Computed values

Formula & Symmetry & Case & Functional & Remark & Electron affinity χ [eV] & measured \\
\hline
PbBi2S4 & R-3m & sheet, 2 layers & vdW-DF-cx & - & 5.3 & - \\
chalcopyrite CdSnSb2(110) surface & - & film thickness 13.8 Å & r²SCAN & - & 4.4 & - \\
InGa4As5 & I-4m2 & (100) surface, 8.1 Å film & r²SCAN & - & 3.9 & - \\
CsAsF4 & C2 & (100) surface, 11.4 Å film & GGA-PBEsol & - & 2.2 & - \\
Cs4BeP2(10-10) surface & R-3m, no. 166 & film thickness 5.2 Å & GGA-PBEsol & doubtful: two programs disagree under PBEsol & 1.3 & - \\
La2LuScO6(11-20) surface & P3m1, no. 156 & film thickness 3.7 Å & r²SCAN & - & 0.9 & - \\
Sb2S3 & - & freestanding sheet & HSE06 & - & 3.8 & - \\
ordered Al0.8Ga0.2P0.6As0.4(010) surface & Cm, no. 8 & film thickness 7.8 Å & r²SCAN & - & 4.1 & - \\
Na2Li2HfO4(001) surface & C2/m, no. 12 & film thickness 18.4 Å & r²SCAN & doubtful: two programs disagree under PBEsol & 0.8 & - \\
ordered In0.25Al0.75P0.5Sb0.5(11-20) surface & R3m, no. 160 & film thickness 4.2 Å & HSE06 & - & 3.5 & - \\
ZrSe2 & R-3m, no. 166 & freestanding sheet, layer count 4 & rVV10 & - & 5.4 & ZrSe2 (P-3m1): electron affinity 5.02 eV ((001) face, photoemission threshold minus known band gap) \\
CsSrBr3(11-20) surface & R3c, no. 161 & film thickness 4.2 Å & HSE06 & - & 2.0 & - \\
epsilon-InSe & P-6m2 & sheet, 3 layers & rev-vdW-DF2 & - & 5.0 & InSe (layered, R3m): electron affinity 4.45 eV (few layers) \\
RbAuCdS2(001) surface & Pcca, no. 54 & film thickness 13.9 Å & vdW-DF3-opt1 & - & 3.4 & - \\
RuSe2 & C2/m & sheet, 2 layers & r2SCAN+D3(BJ) & - & 4.5 & - \\
LiCl(101) surface & P42/mnm, no. 136 & film thickness 10.1 Å & LDA & - & 2.1 & - \\
Ba2MgO3 & C2/c & (001) surface, 18.7 Å film & SG4 & - & 1.2 & - \\
RbMgCrBr6 & - & (11-20) film, about 10 Å thick & HSE06 & - & 5.0 & - \\
GeSc2Te4(100) surface & I-4m2, no. 119 & film thickness 5.9 Å & r²SCAN & - & 4.1 & - \\
Zr2N2Te(11-20) surface & P63/mmc, no. 194 & film thickness 5.5 Å & LDA & - & 4.9 & - \\
NpCl3(0001) surface & P63/m, no. 176 & film thickness 4.2 Å & r²SCAN & - & 3.6 & - \\
Rb2AgRhCl6 & - & slab cut parallel to the (10-10) plane, around 12 Å in thickness, indices relative to the ordered structure's axes, outermost Rb exchanged for K & GGA-PBEsol & - & 3.7 & - \\
GaTaO4(100) surface & C2/m, no. 12 & film thickness 18.0 Å & r²SCAN & - & 2.7 & - \\
Li2O & P42/mnm & (001) surface, 13.8 Å film & SCAN & - & 1.5 & - \\